DFT results

1. TaP (tantalum monophosphide) (I41md), -2.4% uniaxial strain along [100]: PET-OMAD-S (machine-learned potential) (remark: without LO-TO splitting) highest-frequency Γ mode without LO–TO splitting 398 1/cm [experiment: unstrained TaP (I41md): highest zone-centre phonon = 411 cm⁻¹ (single crystal, Raman at room temperature)]
2. SiGeN2O (P21): r²SCAN average volume per atom 12.8 Å3/atom
3. AuAgCd2 (Pmm2): LDA density of states at the Fermi energy 0.252 states/eV per atom, average electron speed at the Fermi level 13.34 10⁵ m/s
4. ordered CoNiAs1.5P0.5 (Pmm2), at 20 GPa: GGA-PBE DOS within ~0.2 eV of EF 0.543 states/eV per atom